{"compound": "monoclinic Ti3HfSi4", "space_group": "P2_1/m, No. 11", "system": "40% unlike-species pairs, P21/m ordering", "method": "LAK", "computed band gap [eV]": 0.00}
{"compound": "NaNbCl6", "system": "sheet, +1.5% biaxial strain in its plane", "method": "r2SCAN+D3(BJ)-ATM", "ionization energy [eV]": 8.04}
{"compound": "cubic PbNi4V4Si3", "space_group": "P-43m, No. 215", "method": "r2SCAN", "remark": "doubtful", "magnetic moment [μB per atom]": 0.33}
{"compound": "trigonal Mo2WS4Se2", "space_group": "P3m1, No. 156", "system": "uniaxial [1-100] strain of +2.25%", "method": "rev-vdW-DF2", "volume [Å³ per atom]": 18.9}
{"compound": "orthorhombic CSiO4", "space_group": "C222_1, No. 20", "method": "r2SCAN", "formation energy [eV per atom]": -1.95}
{"compound": "YScInN3", "space_group": "Imm2", "system": "on the lattice of YScGaN3", "method": "PW91", "computed band gap [eV]": 1.18}
{"compound": "trigonal ZrHfSe3Te", "space_group": "P3m1, No. 156", "method": "r2SCAN+D3(BJ)", "lattice constant a [Å]": 3.815, "lattice constant c [Å]": 12.68, "density [g/cm³]": 6.589, "mean distance to the nearest neighbour [Å]": 2.711, "shortest distance from Se to its first shell of neighbours [Å]": 2.651, "longest distance from Se to its first shell of neighbours [Å]": 2.698}
{"compound": "TiGePTe2", "system": "free-standing 2D crystal, biaxially strained in plane by -1%", "method": "PBEsol", "mean distance to the nearest neighbour [Å]": 2.639, "height between the outermost atoms [Å]": 6.885, "shortest distance from Ge to its first shell of neighbours [Å]": 2.641, "longest distance from Ge to its first shell of neighbours [Å]": 2.822}
{"compound": "cubic GaIrLi2", "space_group": "F-43m, No. 216", "method": "SevenNet-l3i5 (machine-learned potential)", "remark": "without LO-TO splitting", "highest zone-center phonon [cm⁻¹]": 420}
{"compound": "rhombohedral RuNi", "space_group": "R-3m, No. 166", "method": "PBEsol", "formation energy [eV per atom]": 0.14}
{"compound": "monoclinic PdFeAs2Se2", "space_group": "P2_1, No. 4", "method": "PBEsol", "remark": "doubtful: the gap is so narrow that the bands may be inverted", "electron effective mass [electron masses]": 0.30}
{"compound": "monoclinic NbTa3N4O4", "space_group": "Cm, No. 8", "system": "-3% (100) biaxial strain, out-of-plane dimension fixed", "method": "PBE", "hole mass (harmonic mean over directions) [m_e]": 1.018, "energy relative to the unstrained cell [meV/atom]": 42.13, "mean in-plane stress, positive in tension [GPa]": -16.89}
{"compound": "hcp Hf", "space_group": "P63/mmc", "method": "r2SCAN", "density of states within about 0.2 eV of the Fermi level [states/eV per atom]": 0.658, "mean Fermi velocity [10⁵ m/s]": 4.652, "shear modulus (Hill average) [GPa]": 64.09, "Young's modulus (Hill average) [GPa]": 161.8, "elastic constant C11 [GPa]": 197.0, "elastic constant C12 [GPa]": 74.43, "experiment": "shear modulus 55.8 GPa (polycrystal, 293 K), Young's modulus 140 GPa (hcp, 293 K), C11 188.1 GPa (hexagonal, single crystal, 298 K), C12 77.2 GPa (α, hcp, single crystal, 298 K, adiabatic)"}
{"compound": "cubic chromium(II) hydride", "space_group": "Fm-3m, No. 225", "method": "PBEsol", "remark": "not the ground state; without LO-TO splitting", "highest zone-center phonon [cm⁻¹]": 1405}
{"compound": "VTeSe", "system": "free-standing 2D crystal", "method": "PBE", "remark": "without LO-TO splitting", "highest zone-center phonon [cm⁻¹]": 315}
{"compound": "D03-ordered triiron aluminide", "method": "PET-OMat-S (machine-learned potential)", "lowest optical phonon at the zone centre (negative if imaginary) [cm⁻¹]": 200.1}
{"compound": "InBi2SbTe6", "system": "free-standing 2D crystal, biaxially strained in plane by +1.5%", "method": "r2SCAN", "remark": "doubtful", "electron affinity [eV]": 4.95}
{"compound": "fcc cobalt metal", "method": "RPBE", "density of states within about 0.2 eV of the Fermi level [states/eV per atom]": 1.194, "mean Fermi velocity [10⁵ m/s]": 3.686, "spin polarisation near the Fermi level [%]": -73.95, "largest spin moment on one atom [μB]": 1.775, "experiment": "Co (cubic close-packed (fcc), nanocrystalline, Fm-3m): ordered moment 1.8 μB (film, 21.6 nm, for Co, 300 K, SQUID magnetometry)"}
{"compound": "orthorhombic TiWO4", "space_group": "Imm2, No. 44", "system": "under biaxial strain of +3.6% in the (001) plane", "method": "PBE", "density of states within about 0.2 eV of the Fermi level [states/eV per atom]": 0.295}
{"compound": "orthorhombic Nb2AsP", "space_group": "Imm2, No. 44", "method": "AM05", "formation energy [eV per atom]": -0.90}
{"compound": "tungsten(IV) sulfide", "system": "free-standing 2D crystal", "method": "PBE0@PBE", "electron affinity [eV]": 3.14}
{"compound": "MgCdZn2O4", "space_group": "P3m1", "system": "P3m1 order with 10% unlike pairs", "method": "MACE-MPA-0 (machine-learned potential)", "energy relative to the P3m1 order with 20% unlike pairs [meV/atom]": -0.070}
{"compound": "rhombohedral AlBiO3", "space_group": "R-3, No. 148", "method": "PBEsol", "density [g/cm³]": 6.676, "mean distance to the nearest neighbour [Å]": 1.940, "lattice constant a [Å]": 5.009, "mean distance from the Al site to its 6 nearest neighbours [Å]": 1.903, "experiment": "AlBiO3 (perovskite, R3c): density 8.201 g/cm³ (from unit-cell volume)"}
{"compound": "KNaAl2Te4", "space_group": "I422", "system": "-3% uniaxial strain along [001]", "method": "PBE0@PBE", "computed band gap [eV]": 2.69}